Compound & Space group & Case & Method & Remark & Result & measured \\
\hline
WSeTe & - & two-dimensional crystal, +4.8% biaxial strain in its plane & HSE06@PBE & doubtful & electron affinity (EA) 4.33 eV & - \\
KScO2 & R-3m & -1.6% biaxial strain in the (0001) plane & MACE-MPA-0 (machine-learned potential) & - & V/N 13.8 Å^3/atom & - \\
ScNbO4 (scandium orthoniobate) & P-4m2 & at 8 GPa & GW (G0W0 from PBE) & - & calculated minimum direct energy gap 3.312 eV & ScNbO4 (P2/c): optical gap 4.8 eV (from a fit with excitons, not a Tauc plot, at room temperature, by diffuse reflectance, on a powder) \\
alpha-cuprous tetrachloroaluminate & - & -0.5% uniaxial strain along [001] & MACE-MPA-0+D3(BJ) (machine-learned potential) & - & energy relative to the unstrained structure 0.025 meV per atom; applied uniaxial stress (σ > 0 for tension) -0.067 GPa & - \\
LiAgCl2 & R3m & - & DFT-PBEsol & - & elastic tensor component C13 25.31 GPa; elastic tensor component C33 45.76 GPa; elastic tensor component C44 4.65 GPa; Poisson's ratio (Hill) 0.424; polycrystalline P-wave velocity 3.171 km/s; S-wave velocity of the polycrystalline material 1.151 km/s & - \\
In3GaAs4 & Pmmm & at 3 GPa & DFT-PBEsol & - & calculated bandgap 0.00 eV & In0.75Ga0.25As (alloy, F-43m) at ambient pressure: band gap 0.57 eV (12 K, band-to-band photoluminescence peak) \\
ScGaY2N4 & P-42m & - & DFT-PBE & - & V/N 15.8 Å^3/atom & - \\
MgZn2O3 & I-4m2 & -2.4% biaxial strain in the (001) plane & vdW-DF-C09 & without LO-TO splitting & maximum zone-center phonon frequency (no LO-TO splitting) 625 cm⁻¹ & - \\